| Compound | Space group | Case | Functional | Remark | Result | experiment |
|---|---|---|---|---|---|---|
| Ta2TiVC4 | C2/m | +2% uniaxial strain along [010] | PET-MAD-S 1.6 (machine-learned potential) | - | volume 10.4 Å³/atom | - |
| Ba4Hf3ZrO10S2 | P4mm | -1% biaxial strain in the (001) plane | MACE-MPA-0 (machine-learned potential) | - | energy relative to the unstrained cell 2.946 meV/atom; mean in-plane stress, positive in tension -2.828 GPa | - |
| rock salt BN | - | - | r2SCAN+rVV10 | - | shear modulus (Hill average) 332.2 GPa; Young's modulus (Hill average) 780.5 GPa; energy relative to the P-6m2 structure 1885 meV/atom; Poisson's ratio (Hill average) 0.175 | BN (cubic, F-43m): shear modulus = 409 GPa (isotropic average), Poisson's ratio = 0.12 (polycrystal, 298 K); BN (hexagonal, P63/mmc): Young's modulus = 33.9 GPa (ceramic, 297 K, hot-pressed, 97% BN, perpendicular to molding pressure) |
| Si3Ge2Sn | P3m1 | +0.5% biaxial strain in the (0001) plane | LDA | - | lowest optical phonon at the zone centre (negative if imaginary) 59.42 cm⁻¹ | - |
| GeSi4C4Sn | P3m1 | - | GFN1-xTB (tight binding) | - | bulk modulus 154 GPa | - |
| Sc2BN3 | P4/mmm | - | PBEsol | - | density 3.904 g/cm³; mean distance to the nearest neighbour 1.868 Å; lattice constant a 3.082 Å; lattice constant c 12.78 Å; mean distance from the B site to its 6 nearest neighbours 2.154 Å | - |
| TlInP2 | R3m | - | PBE | - | lowest optical phonon at the zone centre (negative if imaginary) 43.15 cm⁻¹ | - |
| SnZnS2 | - | nanosheet | PBE | doubtful | ionization potential 6.32 eV | - |
| ScBi2FeO6 | R3 | +2% biaxial strain in the (0001) plane, other dimensions held | PBE | - | calculated band gap 1.06 eV | - |
| Hf3Co3Ni | R-3 | - | PBE | - | magnetic moment 0.10 μB/atom | - |
| Fe4Mn | I4/mmm | - | MEAM (force field) | without LO-TO splitting | highest zone-center phonon 277 cm-1 | - |
| SnGeSeTe | P4/mmm | - | SCAN | doubtful: it includes the strain energy of another functional's geometry | formation energy -0.11 eV/atom | - |
| D022 NbNi3 | - | - | LDA | - | volume 11.5 Å³/atom | volume = 12.14 Å³/atom (diffraction) |
| L12 AuAg3 | - | - | PBEsol | - | volume 16.7 Å³/atom | - |
| HfSTe | P-3m1 | on the lattice of MoSTe | PBE+D3(BJ) | - | mean distance to the nearest neighbour 2.608 Å; mean distance from the Hf site to its 6 nearest neighbours 2.687 Å | - |
| MnCoNi2 | Pmmm | - | LDA | not the ground state | density of states within about 0.2 eV of the Fermi level 1.678 states/eV per atom; mean Fermi velocity 1.747 10⁵ m/s; spin polarisation near the Fermi level 3.57 %; largest spin moment on one atom 1.462 μB | - |
| VSnSe4 | P3m1 | -2% biaxial strain in the (0001) plane | PBE+D3(BJ) | - | magnetic moment 0.18 μB/atom | - |
| NiAs-type ZrTe | P63/mmc | - | r2SCAN | doubtful | mean Fermi velocity 3.273 10⁵ m/s | - |
| zinc blende GaN | - | +2.4% biaxial strain in the (110) plane, other dimensions held | Tersoff (force field) | without LO-TO splitting | highest zone-center phonon 739 cm-1 | unstrained GaN (F-43m): highest zone-centre phonon = 552 cm⁻¹ |
| La2CuSi | P4/mmm | - | MACE-MPA-0 (machine-learned potential) | - | volume 25.0 Å³/atom | - |
| CdZn3Se2Te2 | Pm | - | Stillinger-Weber (force field) | - | volume 26.7 Å³/atom | - |
| rutile (TiO2) | - | +1% uniaxial strain along [100] | CHGNet 0.3.0 (machine-learned potential) | - | volume 10.7 Å³/atom | unstrained TiO2 (P42/mnm): volume = 10.39 Å³/atom (diffraction) |
| ZrMoWTiO8 | Pm | - | AM05 | - | magnetic moment 0.12 μB/atom | - |
| In2TeSe | P-6m2 | - | r2SCAN+D3(BJ) | - | calculated smallest direct gap 0.400 eV | - |
| Sr2HfMoN4 | C2/m | - | revPBE | - | formation energy -1.04 eV/atom | - |
| TaCoW2 | F-43m | - | SevenNet-0 (machine-learned potential) | not the ground state | volume 15.3 Å³/atom | - |
| MnS2 | R-3m | on the lattice of TaS2 | rev-vdW-DF2 | - | density of states within about 0.2 eV of the Fermi level 0.314 states/eV per atom; mean Fermi velocity 2.014 10⁵ m/s; spin polarisation near the Fermi level -17.71 %; largest spin moment on one atom 2.854 μB | unstrained MnS2 (Pa-3): ordered moment = 5 μB (for Mn, 4.2 K) |
| SeSi3O8 | C2 | - | MACE-MPA-0 (machine-learned potential) | without LO-TO splitting | highest zone-center phonon 1125 cm-1 | - |
| pyrochlore Lu2Hf2O7 | Fd-3m | - | MACE-MPA-0 (machine-learned potential) | - | shear modulus (Hill average) 104.7 GPa; Young's modulus (Hill average) 266.0 GPa; elastic constant C11 359.1 GPa; elastic constant C12 110.5 GPa; elastic constant C44 93.28 GPa; Poisson's ratio (Hill average) 0.271 | - |
| MoReSe4 | P-6m2 | - | PBE | - | density of states within about 0.2 eV of the Fermi level 0.608 states/eV per atom; spin polarisation near the Fermi level 3.07 %; largest spin moment on one atom 0.103 μB | - |
| KAgVF6 | F-43m | on the lattice of KNaVF6 | PBE+U | - | magnetic moment 0.11 μB/atom | - |
| Sc2SeTe2 | R-3m | - | LDA | - | volume 25.3 Å³/atom | - |